Computed values

CrTiN in P3m1
functional: WC
mean Fermi velocity ⟨v_F⟩: 3.484 10⁵ m/s

Au3In in P-3m1
functional: PBEsol
mean Fermi velocity ⟨v_F⟩: 9.505 10⁵ m/s

hafnium(III) nitride (HfN) in P-6m2
functional: WC
remark: doubtful
mean Fermi velocity ⟨v_F⟩: 3.253 10⁵ m/s

cobalt monogermanide (CoGe) in Pm-3m, keeping the RuGe lattice
functional: r2SCAN
mean Fermi velocity ⟨v_F⟩: 6.187 10⁵ m/s
maximum local spin moment: 1.118 μB

GaInNSb in R3m, under biaxial strain of +0.8% in the (10-10) plane
functional: PBE
remark: doubtful
mean Fermi velocity ⟨v_F⟩: 4.056 10⁵ m/s
energy relative to the unstrained structure: 0.705 meV/atom

PdAu in R-3m
functional: PBEsol
mean Fermi velocity ⟨v_F⟩: 5.069 10⁵ m/s

alpha′-InAg3
functional: r2SCAN
mean Fermi velocity ⟨v_F⟩: 12.66 10⁵ m/s
polycrystalline shear modulus in the Voigt-Reuss-Hill approximation: 22.68 GPa
polycrystalline Young's modulus (Hill): 62.81 GPa
C11: 103.1 GPa
C12: 84.50 GPa
C44: 40.52 GPa
experiment: InAg3 (alloy, P63/mmc): Young's modulus = 82.3 GPa (303 K, nanoindentation)

D022 zirconium trialuminide
functional: PBEsol
remark: doubtful
mean Fermi velocity ⟨v_F⟩: 5.947 10⁵ m/s
ω_p (basal plane): 4.675 eV

CsCl-type MgPd in Pm-3m
functional: LDA
remark: doubtful
mean Fermi velocity ⟨v_F⟩: 6.442 10⁵ m/s

Cd3Tl in R-3m
functional: LAK
remark: doubtful
mean Fermi velocity ⟨v_F⟩: 9.788 10⁵ m/s

AuAg3 in P4/mmm
functional: r2SCAN
remark: doubtful
mean Fermi velocity ⟨v_F⟩: 12.13 10⁵ m/s

CsCl-type ZnAu
functional: PBE
remark: doubtful
mean Fermi velocity ⟨v_F⟩: 15.88 10⁵ m/s